Co2Sn3 [P-3m1] by DFT (r2SCAN) (remark: without LO-TO splitting) => highest-frequency Γ mode without LO–TO splitting 224 cm⁻¹
orthorhombic AgBiSnS₄ [Imma, no. 74] by DFT-PBEsol (remark: without LO-TO splitting) => highest-frequency Γ mode without LO–TO splitting 312 cm⁻¹
tetragonal ordered In₀.₆Al₀.₄P [I-4m2, no. 119], biaxially strained by +2% in the (001) plane by DFT-PBEsol (remark: without LO-TO splitting) => highest-frequency Γ mode without LO–TO splitting 406 cm⁻¹
orthorhombic MnSiO₃ [Pmma, no. 51] by rVV10 (remark: not the ground state; without LO-TO splitting) => highest-frequency Γ mode without LO–TO splitting 1011 cm⁻¹
tetragonal LuCoIrGe₂ [I-4m2, no. 119], biaxially strained by +0.75% in the (001) plane by hybrid DFT (HSE06) (remark: without LO-TO splitting) => highest-frequency Γ mode without LO–TO splitting 306 cm⁻¹
orthorhombic Ca₄NAsTe [Cmcm, no. 63] by DFT (r2SCAN) (remark: without LO-TO splitting) => highest-frequency Γ mode without LO–TO splitting 490 cm⁻¹
epsilon-InSe, -2% strain applied along the [0001] axis by r2SCAN+D3(BJ) (remark: without LO-TO splitting) => highest-frequency Γ mode without LO–TO splitting 229 cm⁻¹; vs expt.: unstrained InSe (P-6m2): highest zone-centre phonon = 226 cm⁻¹ (Raman scattering)
cubic VCo [Pm-3m, no. 221] by hybrid DFT (HSE06) (remark: without LO-TO splitting) => highest-frequency Γ mode without LO–TO splitting 263 cm⁻¹
Hf2ZrTiSi2 [Fmm2] by PET-OMAD-S (machine-learned potential) (remark: without LO-TO splitting) => highest-frequency Γ mode without LO–TO splitting 357 cm⁻¹
MgO2 [Pa-3], -1.5% uniaxial strain along [001] by MACE-MPA-0 (machine-learned potential) (remark: without LO-TO splitting) => highest-frequency Γ mode without LO–TO splitting 766 cm⁻¹
tetragonal MgPt₂In [P4/mmm, no. 123] by PET-MAD-S 1.6 (machine-learned potential) (remark: without LO-TO splitting) => highest-frequency Γ mode without LO–TO splitting 275 cm⁻¹
tetragonal CaZrPt₂ [P4/mmm, no. 123] by DFT-PBEsol (remark: without LO-TO splitting) => highest-frequency Γ mode without LO–TO splitting 227 cm⁻¹
LaLuNb2O8 [Cm], +2% biaxial strain in the (001) plane, other dimensions held by DFT-PBEsol (remark: without LO-TO splitting) => highest-frequency Γ mode without LO–TO splitting 847 cm⁻¹
CsTbS2 [P63/mmc] by DFT (r2SCAN) (remark: without LO-TO splitting) => highest-frequency Γ mode without LO–TO splitting 280 cm⁻¹
monoclinic ordered Cd₀.₇₅Zn₀.₂₅Se₀.₂₅Te₀.₇₅ [Cm, no. 8] by MACE-MPA-0 (machine-learned potential) (remark: without LO-TO splitting) => highest-frequency Γ mode without LO–TO splitting 168 cm⁻¹
hexagonal Ba₂ZnCuP₂ [P-6m2, no. 187] by DFT-PBEsol (remark: without LO-TO splitting) => highest-frequency Γ mode without LO–TO splitting 305 cm⁻¹